First-principles data

WMoSe4, sheet, +2.25% uniaxial strain in its plane, at right angles to a shortest lattice vector | DFT (PBE) (remark: without LO-TO splitting) | highest zone-center phonon frequency: 329 cm-1
CuAl2 (P-3m1), -2% (0001) biaxial strain | WC | volume: 14.0 Å³/atom; vs measured: unstrained CuAl2 (I4/mcm): volume = 14.96 Å³/atom (diffraction)